First-principles data

According to HSE06+D3(BJ), Mg2Cl3Br (Pmm2) has a volume per atom of 26.4 A^3/atom.
At the PET-OMat-S (machine-learned potential) level, Nb2CN (Amm2) shows a volume per atom of 12.0 A^3/atom.
At the PBEsol+D3(BJ) level, La2CuSi (Amm2) shows a volume per atom of 22.7 A^3/atom.
According to HSE06, CdTl4P4S (R3m) (external pressure of 0.5 GPa) has a volume per atom of 26.8 A^3/atom.
According to optB88-vdW, HfRu2Ga (P4/mmm) has a volume per atom of 15.5 A^3/atom.
At the HSEsol level, ErAu5 (F-43m) (remark: doubtful) shows a volume per atom of 18.8 A^3/atom.
According to MS-PBEl, β-molybdenum digermanide (ε_[100] = -2.4%, uniaxial) has a volume per atom of 14.8 A^3/atom. When unstrained MoGe2 (Pnma) is measured, the volume is 15.65 Å³/atom (diffraction).
At the PET-OMAD-S (machine-learned potential) level, B2 CuPd shows a volume per atom of 13.0 A^3/atom. Measurements on it find a volume of 13.34 Å³/atom (diffraction).
According to vdW-DF2, PtNiB2 (Pmn2_1) has a volume per atom of 10.9 A^3/atom.
At the SevenNet-l3i5 (machine-learned potential) level, TiZnAl2 (I4/mmm) shows a volume per atom of 15.7 A^3/atom.
At the BEEF-vdW level, Sc2InAlN4 (C2/m) shows a volume per atom of 11.2 A^3/atom.
At the PET-OMAD-S (machine-learned potential) level, W3GeO8 (Immm) shows a volume per atom of 10.7 A^3/atom.